Computed values

Ta5Mn4Co [P4/mmm] was studied in WC, where its magnetization M equals 0.15 μ_B/atom.
Within PBEsol+DMFT, Ni4IrCu2 [C2/m] is found to have a long-time d-shell moment in the paramagnet (maximum over sites) of 0.229 μB, a largest instantaneous d-shell magnetic moment of 1.031 μB and a mass enhancement m*/m of 1.668.
Mg2TiPb [P4/mmm] was studied in WC, where its volume equals 20.2 Å3/atom.
NdPd2Sn2 [I4/mmm] (on the lattice of NdPd2Ge2) was studied in DFT (PBEsol), where its electronic density of states near the Fermi level (within about 0.2 eV) equals 1.442 states/eV per atom, its spin polarisation in the vicinity of the Fermi level equals 57.80 % and its maximum atom-resolved spin moment equals 3.038 μB.
Hf3Ge2 [P4/mbm] (at 5 GPa) was studied in DFT (r2SCAN), where its volume equals 18.1 Å3/atom.
CrRh4NiGa2 [P4/mmm] was studied in DFT (PBEsol), where its a-axis length equals 4.131 Å, its lattice constant c equals 6.099 Å, its theoretical density equals 10.56 g/cm³ and its average nearest-neighbor distance equals 2.567 Å.
Fe3Ir5CoNi [Pm] was studied in PET-OMat-S (machine-learned potential) (remark: without LO-TO splitting), where its top zone-centre optical mode equals 236 cm^-1.
TaMn2In [P4/mmm] (spins alternating (100) planes) was studied in DFT (PBEsol), where its volume equals 14.8 Å3/atom.
Ru3Cu4Co [Amm2] was studied in DFT (PBEsol) (remark: doubtful: it relaxed to a cell whose proportions differ from the given one's by over 8%), where its E_form equals 0.25 eV atom⁻¹.
TiMoReS6 [P3m1] was studied in hybrid DFT (HSE06), where its electronic density of states near the Fermi level (within about 0.2 eV) equals 0.229 states/eV per atom, its spin polarisation in the vicinity of the Fermi level equals 60.70 % and its maximum atom-resolved spin moment equals 0.433 μB.
TiCo2PtAl2 [Amm2] was studied in PET-OMat-S (machine-learned potential) (remark: without LO-TO splitting), where its top zone-centre optical mode equals 340 cm^-1.
Within hybrid DFT (HSE06), Sn2Te3 [P1] (+1% biaxial strain in the (001) plane) is found to have a maximum first-shell bond length around tin of 3.834 Å and a lattice strain Δd/d0 of the (001) planes of -0.315 %.
Within PET-OMAD-S (machine-learned potential), Au2InAlSSe3 [P1] is found to have a lowest optical phonon frequency at Γ (imaginary shown as negative) of 44.19 cm^-1.
IrCo2NiAl4 [R-3m] was studied in HISS, where its volume equals 12.4 Å3/atom.
Ta2NbIr3Al3 [Amm2] was studied in SCAN, where its electronic density of states near the Fermi level (within about 0.2 eV) equals 0.390 states/eV per atom.
UAsTe [I4/mmm] was studied in DFT (LDA), where its magnetization M equals 0.59 μ_B/atom. When it is measured, the saturation moment per atom is 0.43 μB (magnetization).
Within PET-OMat-S (machine-learned potential), SrCa3Pt2Pd [R-3m] (R-3m order with 50% unlike pairs) is found to have a ΔE relative to the R3m ordered structure (50% unlike pairs) of 0.084 meV per atom.
MnFe8Pd2Ni [Pmm2] was studied in DFT (PBEsol) (remark: doubtful), where its maximum first-shell bond length around palladium equals 2.616 Å.
Within SOGGA, Fe7Mn3 [P3m1] (+4.5% shear strain between [0001] and [11-20]) is found to have an electronic density of states near the Fermi level (within about 0.2 eV) of 1.248 states/eV per atom.
V8O15 [P-1] (+2.25% uniaxial strain along [010]) was studied in SevenNet-l3i5 (machine-learned potential), where its volume equals 10.7 Å3/atom. In experiments on unstrained V8O15 (P-1), the volume is 9.90 Å³/atom (diffraction).
Within r2SCAN+SOC, Ir7RhNi2 [P3m1] (-3% uniaxial strain along [0001]) (remark: doubtful: the average over energy may be far from the value at the Fermi level itself, and can even change the other way) is found to have an electronic density of states near the Fermi level (within about 0.2 eV) of 1.215 states/eV per atom.
Within hybrid DFT (HSE06), Sr5Te4Se [C2/m] is found to have an E_form of -2.00 eV atom⁻¹.
Y2Ni3AlGe4 [P-4m2] was studied in hybrid DFT (HSE06), where its theoretical VBM–CBM gap equals 0.00 eV.
Within rev-vdW-DF2, Ga5H9 [I4mm] is found to have an E_form of 0.26 eV atom⁻¹.
W2Mo2CrN5 [P3m1] was studied in DFT (r2SCAN), where its volume equals 9.8 Å3/atom.
Within HSE06+D3, C6H3Cl3 [C2/c] is found to have a d_min(H–first shell) of 1.081 Å and a maximum first-shell bond length around hydrogen of 1.082 Å.
Within hybrid DFT (HSE06), LiLuRhSb [F-43m] is found to have a theoretical minimum direct band gap of 1.238 eV and a mh* (harmonic average over directions) of 0.214 m0.
K2LiAg3V2O8 [P-4] was studied in DFT (PBEsol), where its electron effective mass m* equals 0.87 m0.
Within DFT (PBEsol), Sr2ZnSb2 [Cmc21] is found to have a theoretical minimum direct band gap of 0.491 eV.
GaBP2 [P-4m2] was studied in MACE-MPA-0 (machine-learned potential), where its volume equals 15.6 Å3/atom.
Au5In2Sn2 [P-3m1] (at 2 GPa) was studied in BEEF-vdW (remark: doubtful), where its electronic density of states near the Fermi level (within about 0.2 eV) equals 0.347 states/eV per atom.
Ta3N5 [Cmcm] (+1.5% uniaxial strain along [001]) was studied in DFT (PBEsol), where its mh* (harmonic average over directions) equals 0.522 m0, its strain energy equals 2.720 meV per atom and its axial stress under uniaxial loading (tensile positive) equals 4.724 GPa.